With DFT-PBE, we obtain for W4Se7Te in P3m1 a me* of 0.50 m_0.

With optB88-vdW, we obtain for Ge2SSe in Pmn21 a cell volume per atom of 24 A^3/atom.

Calculations on B2 AgLa (+1% equibiaxial strain in (001)) with DFT-r2SCAN yield a calculated E_gap of 0.0 eV. Experiment gives unstrained AgLa (Pm-3m) a band gap of 0 eV (a metal, no gap).

With SevenNet-0 (machine-learned potential), we obtain for TaNi3 in Pmmn (+1.5% uniaxial strain along [001]) a cell volume per atom of 12 A^3/atom. Experimentally, unstrained TaNi3 (Pmmn) has a volume of 12.34 Å³/atom (diffraction).

Calculations on Al4PAs2Sb in Cm with DFT-PBEsol yield an E_f of -0.4 eV per atom.

With DFT-PBE, we obtain for Pd2GaAl3 in Fmm2 (remark: doubtful: it includes the strain energy of another functional's geometry) an E_f of -0.5 eV per atom.

With MACE-MPA-0 (machine-learned potential), we obtain for stannite Cu2HgSiTe4 in I-42m (-1.2% biaxial strain in the (001) plane) a lowest Γ-point phonon frequency excluding acoustic modes (imaginary reported as negative) of 38.75 cm⁻¹.

With PET-OMAD-S (machine-learned potential), we obtain for Mo4AlC3 in P63/mmc (+3% uniaxial strain along [11-20]) a cell volume per atom of 12 A^3/atom.